Calculated properties

We ran CHGNet 0.3.0 (machine-learned potential) on CeO2 (P42/mnm) and found that its volume is 16.0 Å³ per atom. Experiment gives CeO2 (Fm-3m) a volume of 13.19 Å³/atom (295 K, diffraction). When BaSr2Cl6 (P-6) (-1.5% biaxial strain in the (0001) plane) is calculated with r²SCAN, the volume is 26.3 Å³ per atom. When Mg3Zr2O7 (I4/mmm, tetragonal) is calculated with GGA-PBEsol, the volume is 13.1 Å³ per atom. When Th2S3-type Ti2O3 (Pnma, orthorhombic) is calculated with PET-OMat-S (machine-learned potential), the volume is 9.2 Å³ per atom. Experiment gives Ti2O3 (R-3c) a volume of 10.44 Å³/atom (diffraction). We ran PET-OMat-S (machine-learned potential) on InAs (Pa-3, cubic) and found that its volume is 27.0 Å³ per atom. Experimentally, InAs (F-43m) has a volume of 27.79 Å³/atom (diffraction). When zinc-blende GaAs (F-43m) (+2.4% biaxial strain in the (110) plane) is calculated with DFT-LDA, the volume is 23.1 Å³ per atom. Experimentally, unstrained GaAs (F-43m) has a volume of 22.59 Å³/atom (diffraction). When KCrF3 (C2/m) (-0.8% biaxial strain in the (001) plane) is calculated with PET-OMat-S (machine-learned potential), the volume is 15.3 Å³ per atom. Experimentally, unstrained KCrF3 (C2/m) has a volume of 14.55 Å³/atom (diffraction). We ran GGA-PBE on Ge5SiN8 (Pm, monoclinic) and found that its volume is 12.6 Å³ per atom. We ran GGA-PBEsol on Ba2BiNbO6 (Amm2, orthorhombic) (at 5 GPa) (remark: doubtful: the k-mesh, or the interpolation on it, may be too coarse) and found that its volume is 15.6 Å³ per atom. When K4CuMnF8 (P4/mmm, tetragonal) is calculated with PBE+U, the volume is 16.7 Å³ per atom. When PdSe (P42/m) is calculated with CHGNet 0.3.0 (machine-learned potential), the volume is 20.6 Å³ per atom. Measurements on PdSe (P42/mbc) find a volume of 19.50 Å³/atom (153 K, diffraction). When Fe3Co10Pt (P3m1, trigonal) (under biaxial strain of +2% in the (0001) plane) is calculated with PET-OMat-S (machine-learned potential), the volume is 11.7 Å³ per atom. When InGa3Al2N6 (Cm) (+2% biaxial strain in the (001) plane) is calculated with PET-OMat-S+D3(BJ) (machine-learned potential), the volume is 12.1 Å³ per atom. We ran GGA-PBE on Pb2SnTiO6 (Pmm2, orthorhombic) and found that its volume is 14.9 Å³ per atom. We ran GGA-PBE on V2MoP12 (C2/c, monoclinic) and found that its volume is 15.6 Å³ per atom. We ran vdW-DF-C09 on CdCoO2 (Pmmm, orthorhombic) and found that its volume is 11.3 Å³ per atom. We ran GGA-PBEsol on Li2Cd2NAs (R3m) and found that its volume is 16.2 Å³ per atom. When In8Sb5As3 (Pm) is calculated with PET-OMat-S (machine-learned potential), the volume is 33.8 Å³ per atom. When Ni2PdIn3 (Cmmm, orthorhombic) (under biaxial strain of +2% in the (001) plane) is calculated with GGA-PBEsol, the volume is 18.3 Å³ per atom. We ran r²SCAN on Co2Pt3Si10 (I4/mmm, tetragonal) and found that its volume is 14.4 Å³ per atom. We ran PET-OMat-S (machine-learned potential) on CsCuI3 (P6_3/mmc, hexagonal) and found that its volume is 38.8 Å³ per atom. When GeCo (Pm-3m, cubic) (ferromagnetic) is calculated with GGA-PBE, the volume is 12.6 Å³ per atom. We ran GGA-PBEsol on SnSi2CGe2 (P3m1, trigonal) and found that its volume is 19.5 Å³ per atom. When MgO (Fm-3m) (-3% uniaxial strain along [111]) is calculated with rigid-ion Morse (force field), the volume is 9.4 Å³ per atom. As measured, unstrained MgO (Fm-3m) has a volume of 9.34 Å³/atom (diffraction). When ThIr2 (Fd-3m, cubic) is calculated with DFT-LDA, the volume is 18.3 Å³ per atom. In the lab, ThIr2 (Fd-3m) shows a volume of 18.73 Å³/atom (diffraction). When B1 LaS (at 2 GPa) is calculated with PET-MAD-S 1.6 (machine-learned potential), the volume is 25.1 Å³ per atom. As measured, LaS (Fm-3m) at ambient pressure has a volume of 25.08 Å³/atom (diffraction). We ran MACE-MPA-0 (machine-learned potential) on Li2OsFeN6 (R-3, rhombohedral) (at 4 GPa) and found that its volume is 9.4 Å³ per atom. When LaAl3C3 (P6_3/mmc, hexagonal) (at 3 GPa) is calculated with PET-OMat-S (machine-learned potential), the volume is 13.3 Å³ per atom. We ran GGA-PBEsol on purple plague (AuAl2) (Fm-3m) and found that its volume is 18.0 Å³ per atom. When it is measured, the volume is 18.00 Å³/atom (diffraction). When WMoS2Se2 (P3m1, trigonal) (uniaxially strained by -1% along [11-20]) is calculated with PET-OMat-S+D3(BJ) (machine-learned potential), the volume is 18.6 Å³ per atom. When PbZnSSe (R3m, rhombohedral) is calculated with BLYP, the volume is 28.2 Å³ per atom. When NaLi2F3 (Immm) (at 1.5 GPa) is calculated with SevenNet-l3i5 (machine-learned potential), the volume is 9.8 Å³ per atom.